Calculated properties

We ran BLYP on L12 TaCo₃ (Pm-3m) (-1.5% equibiaxial strain in (110)) and found that its computed electronic band gap is 0.0 eV. We ran MACE-MPA-0 (machine-learned potential) on A15 V₃Si (-1% equibiaxial strain in (001)) and found that its atomic volume is 13 Å³ per atom. In experiments on unstrained V3Si (Pm-3n), the volume is 13.15 Å³/atom (diffraction). We ran GGA-PBE on pyrochlore Cd₂Ta₂O₇ and found that its atomic volume is 13 Å³ per atom. In the lab, it shows a volume of 12.71 Å³/atom (diffraction). When InGaSSe (R3m) (-1.6% equibiaxial strain in (0001)) is calculated with PBE+D3(BJ), the computed lowest direct band-gap energy E_dir is 1.098 eV. When AgInAsCl (I2₁2₁2₁) (+1% equibiaxial strain in (001)) is calculated with optB88-vdW, the atomic volume is 29 Å³ per atom. We ran GGA-PBEsol on MgGaTe₂I (P2/m) (fixed MgInTe₂I cell) (remark: doubtful) and found that its mean density of states in a window of roughly ±0.2 eV centred on E_F is 0.177 states/eV per atom. When MgSnZn2O4 (P-42m) is calculated with GGA-PBE, the length of lattice vector a is 4.858 Å, the unit-cell parameter c is 4.751 Å, the mass per unit volume is 5.003 g/cm^3, the mean distance to the closest neighbouring atom is 2.058 Å, the distance from magnesium to the closest atom in its first coordination shell is 2.024 Å and the longest Mg bond length in the first coordination shell is 2.024 Å. We ran GGA-PBE on Ta₂TiSi₆ (C222) and found that its mass per unit volume is 7.337 g/cm^3, its mean distance to the closest neighbouring atom is 2.577 Å, its length of lattice vector a is 4.773 Å, its b-axis length is 8.295 Å, its unit-cell parameter c is 6.611 Å and its average distance from the Ti site to its 10 nearest neighbors is 2.692 Å. When a two-dimensional crystal of BiInSe₃ (+3% in-plane biaxial strain) is calculated with HSE, the computed lowest direct band-gap energy E_dir is 1.918 eV. We ran revPBE on BaRu₂Bi₂ (I4/mmm) and found that its lowest zone-center optical phonon frequency (negative if imaginary) is 52.23 1/cm. When A15 Mo3Os (Pm-3n) (-1.2% biaxial strain in the (001) plane) is calculated with GGA-PBEsol, the atomic volume is 15 Å³ per atom. Experimentally, unstrained Mo3Os (Pm-3n) has a volume of 15.34 Å³/atom (diffraction). We ran rev-vdW-DF2 on TaNb2WRu2 (P4mm) (+1.5% biaxial strain in the (110) plane, other dimensions held) and found that its mean density of states in a window of roughly ±0.2 eV centred on E_F is 0.891 states/eV per atom. When Sn₄C₃Ge (P3m1) (at p = 4 GPa) is calculated with rev-vdW-DF2, the relative volume change is -4.012 %. When TiSn₃S₇Se (P3m1) (uniaxial [11-20] strain of -3%) is calculated with rev-vdW-DF2, the atomic volume is 22 Å³ per atom. When W₃NbS₄Te₄ (Pm) is calculated with MACE-MPA-0 (machine-learned potential) (remark: doubtful: it includes the strain energy of another functional's geometry), the formation energy per atom is -0.4 eV/atom. When PbSnO₂ (P4mm) (uniaxial [001] strain of -1%) is calculated with GLLB-SC, the electron band mass is 0.29 m_0. We ran GGA-PBE on lime (CaO) and found that its mass per unit volume is 3.287 g/cm^3, its mean distance to the closest neighbouring atom is 2.420 Å, its length of lattice vector a is 4.839 Å and its average distance from the Ca site to its 6 nearest neighbors is 2.420 Å. Experimentally, CaO (Fm-3m) has a density of 3.3 g/cm³ (298 K) and a = 4.812 Å (NaCl type). When Ni₃Ag₃GaBi (Pmm2) is calculated with PET-OMat-S (machine-learned potential), the atomic volume is 17 Å³ per atom. We ran r2SCAN+rVV10 on ordered Ge₀.₅Si₀.₅O₂ (Fmmm) (remark: doubtful: it includes the strain energy of another functional's geometry) and found that its formation energy per atom is -2.3 eV/atom. We ran r²SCAN on Ti₃TaNb₄Ru₈ (P4mm) (+0.5% equibiaxial strain in (100)) (remark: doubtful) and found that its elastic strain energy is 0.779 meV atom⁻¹. When PbZnNCl (P3m1) (+1.5% equibiaxial strain in (0001)) is calculated with rev-vdW-DF2, the computed electronic band gap is 1.3 eV. When GaScO3 (P3m1) is calculated with r²SCAN, the electron band mass is 0.35 m_0. When ordered Sn₀.₅Si₀.₅O₂ (P2) is calculated with rigid-ion Morse (force field), the atomic volume is 16 Å³ per atom. When TiTa₂Co₉ (P4/mmm) (at p = 7.5 GPa) is calculated with GGA-PBEsol, the mean density of states in a window of roughly ±0.4 eV centred on E_F is 1.100 states/eV per atom.